Computed values

formula, space group, system, method, remark, result, experiment
L21 CeAu2In, -, -, HSE06 hybrid DFT, -, net magnetic moment μ 0.25 μB/atom, -
BaAl2O4, C2, -, HSE06 hybrid DFT, -, atomic volume 14.9 Å³/atom, BaAl2O4 (P6322): volume = 14.88 Å³/atom (diffraction)
Al3InP2As2, Pmm2, -, r2SCAN meta-GGA, -, formation energy from the elements -0.59 eV/atom, -
BaAlGaO4, P1, -, DFT (PBEsol), doubtful: the cell and its end members may not have kept one structure, "energy of mixing ΔE_mix (reference states: BaAl2O4 and BaGa2O4, both in space group C2) 5.425 meV per atom", -
TiO2-II, Pbcn, +5.4% shear strain between [001] and [100], DFT (PBEsol), without LO-TO splitting, highest Γ-point phonon frequency 805 cm^-1, "unstrained TiO2 (rutile, P42/mnm): highest zone-centre phonon = 826 cm⁻¹ (Raman)"
Mg2Cd2SeTe3, Fmm2, -, r2SCAN meta-GGA, without LO-TO splitting, highest Γ-point phonon frequency 271 cm^-1, -
WAl, P4/nmm, -, DFT (PBEsol), -, average DOS within approximately ±0.2 eV of the Fermi level 0.467 states/eV per atom; average electron speed at the Fermi level 4.326 10⁵ m/s; VRH shear modulus G 115.5 GPa; Hill-averaged Young's modulus 289.7 GPa; stiffness matrix element C11 311.1 GPa; stiffness matrix element C12 142.6 GPa, -
FrBe2BO3F2, R32, -2% biaxial strain in the (0001) plane, HSE06 hybrid DFT, -, theoretical energy band gap 7.15 eV, -
PbGaAlS4, P4/nbm, -, r2SCAN+rVV10+SOC, -, atomic volume 23.0 Å³/atom, -
Na3HF2, Immm, -1.6% uniaxial strain along [001], DFT (PBEsol), -, static dielectric constant ε0 6.3, -
ordered Ga0.4Al0.6N, I4/mmm, +3.6% shear strain between [110] and [001], DFT (PBEsol), -, "min. optical phonon freq. at Γ (imag. as negative) 136.2 cm^-1; mean κ_lat (T = 300 K) 21.32 W m-1 K-1; κL (⊥ c, 300 K) 23.55 W m-1 K-1; average κL at room temperature (isotopically pure) 21.44 W m-1 K-1", -
NaZnSb, P6_3/mmc, -, rVV10, -, theoretical energy band gap 0.55 eV, -
Zn2PtO4, Cmmm, -, r2SCAN+D3(BJ), -, ⟨ε∞⟩ 4.976; static refractive index n(0) averaged over directions 2.231, -
MgRbCl3, Pm-3m, -, TPSS, -, atomic volume 25.7 Å³/atom, MgRbCl3 (P63/mmc): volume = 25.54 Å³/atom (diffraction)
BeCd3Se2Te2, Fmm2, -, DFT (PBEsol), doubtful, static dielectric constant ε0 11.4, -
PdSiS3, C2/m, -1.5% uniaxial strain along [010], r2SCAN+rVV10, -, min. optical phonon freq. at Γ (imag. as negative) 52.55 cm^-1, -
HfZr3Ti2N6, P-3m1, -, PET-OMat-S (machine-learned potential), without LO-TO splitting, highest Γ-point phonon frequency 534 cm^-1, -
LiNa2BiBr6, R3, -, TASK, doubtful, CBM effective mass 2.05 m_e, -
Ba2BiNbO6, C2/m, -, r2SCAN+rVV10, -, formation energy from the elements -2.76 eV/atom, -
Ag2GeMoN4, I-4, on the lattice of Na2GeMoN4, MACE-MPA-0 (machine-learned potential), without LO-TO splitting, highest Γ-point phonon frequency 708 cm^-1, -
MgCdPt2In2, P-4m2, +2% biaxial strain in the (001) plane, PET-OMAD-S (machine-learned potential), -, atomic volume 21.5 Å³/atom, -
Y5LuN6, C2/m, -, r2SCAN meta-GGA, -, min. optical phonon freq. at Γ (imag. as negative) 120.1 cm^-1; mean κ_lat (T = 300 K) 11.72 W m-1 K-1; average κL at room temperature (isotopically pure) 11.72 W m-1 K-1, -
NbCoCu4, F-43m, -, DFT-LDA, -, formation energy from the elements 0.07 eV/atom, -
SrGa2S2Se2, Cccm, -, r2SCAN meta-GGA, -, CBM effective mass 0.43 m_e, -
Hf3SnSe8, P-3m1, -, r2SCAN+D3(BJ), -, crystal density 6.933 g cm⁻³; mean NN distance 2.677 Å; a-axis length 7.569 Å; c 6.208 Å; mean Sn–neighbor distance (6 nearest neighbors) 2.713 Å; mean Hf–neighbor distance (6 nearest neighbors) 2.675 Å, -
NaCl-type BaO, -, -, DFT (PBEsol), doubtful; without LO-TO splitting, highest Γ-point phonon frequency 78 cm^-1, highest zone-centre phonon = 146 cm⁻¹ (infrared TO mode)
Ta10PdPt, C2/m, -, PET-OMAD-S (machine-learned potential), -, formation energy from the elements -0.16 eV/atom, -
Ca3Se2Te, P-3m1, -, N12, -, static dielectric constant ε0 13.6, -
Ba2InO3Br, P4/nmm, "+2% biaxial strain in the (001) plane, other dimensions held", DFT (PBEsol), -, strain energy Es 8.403 meV per atom; direction-averaged in-plane stress σip (positive for tension) 3.232 GPa, -
Al8Cu3Ir, P422, -, DFT-LDA, -, average DOS within approximately ±0.4 eV of the Fermi level 0.370 states/eV per atom; VRH shear modulus G 46.97 GPa; Hill-averaged Young's modulus 125.3 GPa; highest Gamma-point phonon wavenumber of the calculated cell 348.4 cm^-1; Poisson's ratio from the Hill-averaged bulk and shear moduli 0.334; longitudinal wave velocity of the polycrystalline aggregate 5.725 km s⁻¹, -
CdCuAg4, C2/m, -, DFT-LDA, -, theoretical energy band gap 0.00 eV, -
Cs2SnZn2Te4, C2/m, -, DFT (PBEsol), -, aggregate shear-wave velocity VS 1.580 km s⁻¹; Debye temperature from elastic wave velocities 160.3 K, -